DFT results

When Sr<sub>3</sub>Sc<sub>2</sub>O<sub>5</sub>S [P4/mmm] (+0.75% biaxial strain parallel to (001)) is calculated with M08-HX, the calculated minimum direct band gap is 6.864 eV.
When Y<sub>6</sub>C<sub>3</sub>Se<sub>2</sub>S [C2/m] (+1.5% biaxial strain parallel to (001)) is calculated with HSE06, the calculated minimum direct band gap is 0.911 eV.
When KZnP [P6<sub>3</sub>/mmc] is calculated with r²SCAN, the calculated minimum direct band gap is 1.357 eV.
We ran PBEsol+D3 on rutile-type silicon dioxide (uniaxial [100] strain of -3%, laterally clamped) and found that its calculated minimum direct band gap is 5.994 eV. In experiments on unstrained SiO2 (P42/mnm), the optical gap is 8.75 eV (single crystal, 290 K, optical absorption threshold).
When In7AlAs8 [F-43m] is calculated with GW (G0W0 from r²SCAN), the calculated minimum direct band gap is 0.586 eV.
We ran RS-DDH on Ga4Te3Se [Pm] (+4.5% shear strain between [100] and [010]) and found that its calculated minimum direct band gap is 1.210 eV.
We ran r²SCAN+SOC on Mg2PN3 [Cmc21] and found that its calculated minimum direct band gap is 5.078 eV.
When In<sub>2</sub>GaN<sub>3</sub> [Cmc2<sub>1</sub>] is calculated with HSE06, the calculated minimum direct band gap is 1.238 eV.